Computed values

Formula  Space group  Functional  Mean atomic volume [A^3/atom]  expt.
Ni5InSb  P4/mmm  r2SCAN  14  -
Sr3Ni4Al2  C2/m  r2SCAN  21  -
ScSbTe  Pnma  r²SCAN+rVV10  25  -
ZrCrLi2S4  P2/m  r2SCAN  17  -
Zn3AgLa6  P21/m  r2SCAN  28  -
Ba3Ta2S8  R-3m  r²SCAN+rVV10  28  Ba3Ta2S8 (P2/m): volume = 25.06 Å³/atom (diffraction)
In2Ba3TeO9  P-3m1  r2SCAN  15  -
NiAs-type titanium monoantimonide  -  r2SCAN  22  volume = 22.91 Å³/atom (diffraction)
InZnCsI4  P21/m  r²SCAN+rVV10  41  -
PdBa2Si  R3m  r²SCAN+rVV10  37  -
SnPbGeCl6  P42nm  r²SCAN+rVV10  30  -
Co7Fe2Hf3  R-3m  r2SCAN  13  -